{"compound": "H-passivated Si(001)-2×1, except at the reaction site, with a single C atom in the closest non-bonded top-layer site of the same type", "system": "reaction Cl* + H* → HCl(g) (recombinative desorption) at neighbouring atoms of two dimers in one row (Si-Cl and Si-H), lateral cell area of 2.36 nm²", "method": "rev-vdW-DF2//r²SCAN+rVV10", "remark": "not checked against measurements", "reaction energy to the separated products [eV]": 3.07, "reaction energy with products still adsorbed [eV]": 2.87, "E_des (product) [eV]": 0.20}
{"compound": "half-Heusler MgCuSb", "space_group": "F-43m, no. 216", "method": "DFT-PBEsol", "lattice parameter along the a axis [Å]": 6.162, "measured": "a = 6.168 Å (diffraction)"}